DFT results

Within PET-OMat-S (machine-learned potential), MgGa2S2Se2 (C2) is found to have an enthalpy of formation of -0.84 eV/atom.

Within PBEsol, a sheet of TiSnSe4 is found to have an electron work function of 5.74 eV.

Li3Hg (Pm-3m) was studied in r2SCAN+rVV10, where its volume equals 17.2 Å³ per atom. Measurements on Li3Hg (Fm-3m) find a volume of 17.65 Å³/atom (diffraction).

Within PBEsol, InSc$_{2}$Y$_{3}$N$_{6}$ (#10) is found to have an electron band mass of 0.25 m_0.

In5GaSb6 (Pm) (-1.2% uniaxial strain along [010]) was studied in PBEsol, where its a-axis lattice constant equals 7.934 Å, its lattice constant b equals 4.529 Å, its cell length c equals 11.20 Å, its mass per unit volume equals 5.672 g/cm³, its mean nearest-neighbour (NN) spacing equals 2.762 Å and its minimum first-shell distance around In equals 2.796 Å.

alpha-elemental iron was studied in revPBE, where its B$_{0}$ equals 169 GPa. Experimentally, Fe (Im-3m) has a bulk modulus of 173 GPa (α, bcc, single crystal, 298 K, derived from measured single-crystal elastic constants).

GaLuO$_{3}$ (#12) was studied in HSE06@PBE, where its calculated minimum vertical band gap equals 4.907 eV.

PbGa$_{3}$ (#221) was studied in PBE, where its volume equals 22.8 Å³ per atom.

Ag$_{2}$KCs$_{3}$Sb$_{2}$ (#6) ((001) plane strained biaxially by +1.5%) was studied in PBE, where its calculated minimum vertical band gap equals 1.054 eV.

Sr2SiN2Cl2 (C2/m) was studied in SevenNet-0 (machine-learned potential), where its enthalpy of formation equals -1.39 eV/atom.

Within r2SCAN+D3(BJ)-ATM, HfPt3SSe7 (Pm) (remark: doubtful: it relaxed to a cell whose proportions differ from the given one's by over 8%) is found to have a calculated band-gap energy of 0.43 eV.

Within PBEsol, ordered Sc$_{0.5}$In$_{0.5}$N (#31) (+2.4% uniaxial strain parallel to [001]) is found to have a hole conductivity effective mass (directional harmonic mean) of 1.016 m_0, an elastic strain energy of 2.005 meV atom⁻¹ and a σ (uniaxial, tension positive) of 1.907 GPa.

Within PBE, TaSiC2 (P3m1) (P3m1 order with 25% unlike pairs) is found to have an a-axis lattice constant of 3.236 Å, a cell length c of 10.96 Å, a mass per unit volume of 7.788 g/cm³ and a mean nearest-neighbour (NN) spacing of 1.971 Å.

Within PBEsol, trimagnesium diphosphide (#164) (+1% (0001) biaxial strain, out-of-plane dimension fixed) is found to have a calculated minimum vertical band gap of 1.599 eV. Experimentally, unstrained Mg3P2 (Ia-3) has a band gap of 1.6 eV (approximate value).

Within Stillinger-Weber (force field), Hg$_{3}$Zn$_{3}$Se$_{2}$Te$_{4}$ (#156) is found to have a lowest optical phonon frequency at Γ (imaginary shown as negative) of 20.79 cm-1.

NbV$_{2}$TiO$_{8}$ (#6) was studied in PBEsol, where its a-axis lattice constant equals 6.079 Å, its lattice constant b equals 3.871 Å, its cell length c equals 8.565 Å, its mass per unit volume equals 3.054 g/cm³, its mean nearest-neighbour (NN) spacing equals 1.838 Å and its conventional-cell β equals 90.02 °.